Calculated properties

crystal	space group	system	observed	theory	remark	result
Ba3ZrTi2O9	Amm2	-3% uniaxial strain along [100]	-	PBE	-	mean electron mass 0.87 electron masses
CoFe₅Se₆	P3̄m1	+1.5% uniaxial strain along [11-20]	-	r2SCAN	doubtful: the cells may be in different spin or electronic states, so their differences needn't come from the stated change	density of states within about 0.4 eV of the Fermi level 0.725 states/eV per atom; spin polarisation near the Fermi level -18.86 %; largest spin moment on one atom 2.893 μB
SnWO5	I4mm	-	-	PBE	-	mean electron mass 1.00 electron masses
Sn₂ZnCdSb₄	I4̄	-3% uniaxial strain along [100]	-	PBE	-	lattice constant c 13.15 Å; density 5.492 g/cm³; mean distance to the nearest neighbour 2.745 Å; shortest distance from Cd to its first shell of neighbours 2.829 Å; longest distance from Cd to its first shell of neighbours 2.829 Å; mean transverse strain 1.074 %
HfZrN2	P4/mmm	+2% uniaxial strain along [100]	-	PBEsol	-	lowest optical phonon at the zone centre (negative if imaginary) 174.4 cm⁻¹
Sn₂CGe	Pmn2₁	-	-	PET-OMAD-S (machine-learned potential)	-	elastic Debye temperature 299.6 K
VSn₂Se₆	-	isolated sheet, +3% biaxial strain in its plane	-	PBE	-	work function 5.77 eV
CdBe₃S₃Se	R3m	-	-	PBE+D3	-	hole mass (harmonic mean over directions) 0.473 m_e
Ru₄GeSi₃	R3	+3.6% biaxial strain in the (11-20) plane	-	r2SCAN0	doubtful: the step to a band edge, which was taken from another method's bands, may not hold here	theoretical smallest direct gap 1.206 eV
ScLaO₃	I4/mcm	at 10 GPa	-	PBEsol	-	change in volume -5.218 %
ZnCd₂S₃	P3m1	on the lattice of Cd2ZnSe3	-	Stillinger-Weber (force field)	-	bulk modulus 49 GPa
WRuIr2O8	Cmmm	+1% biaxial strain in the (010) plane, other dimensions held	-	PBE	doubtful	energy relative to the unstrained cell 4.335 meV/atom
HfTaO4	P21/c	-	-	revPBE	doubtful	density of states within about 0.4 eV of the Fermi level 0.471 states/eV per atom
PtZrS₄	P2/c	-	-	PBE+D3(BJ)	-	volume 20.1 Å³ per atom
Hf2ZrTi3N6	Cm	+1% biaxial strain in the (001) plane	-	PBEsol	-	longest distance from Ti to its first shell of neighbours 2.333 Å; strain normal to the (001) plane -0.680 %
PbSnSeTe	P2₁/m	-1.2% biaxial strain in the (100) plane	-	PBEsol	-	volume 29.2 Å³ per atom
orthorhombic Sb2Se3	Pnma	-	-	r2SCAN+D3(BJ)	-	longest distance from Sb to its first shell of neighbours 2.993 Å
HfZrVSe6	-	sheet	-	PW91	-	theoretical band gap 0.00 eV
La2ScAlO6	P4/mbm	-	-	PBEsol	-	mean electron mass 0.68 electron masses
MnFe2PtNi8	P4mm	-	-	PET-OMat-S (machine-learned potential)	-	energy of formation -0.13 eV per atom
Mo4SSe7	Cm	+2.4% biaxial strain in the (100) plane	-	GFN1-xTB (tight binding)	-	volume 20.8 Å³ per atom
AlOCl	Pmmn	-	volume 16.71 Å³/atom (diffraction)	LDA	-	volume 14.2 Å³ per atom
VInN₂Cl₂	Cm	-2% biaxial strain in the (100) plane	-	PBE+D3(BJ)	-	lattice constant a 17.28 Å; lattice constant b 3.261 Å; lattice constant c 3.889 Å; density 4.010 g/cm³; mean distance to the nearest neighbour 2.057 Å; shortest distance from N to its first shell of neighbours 1.644 Å
CdMgSe₂	R3m	at 4.5 GPa	-	PBEsol	-	hole mass (harmonic mean over directions) 0.315 m_e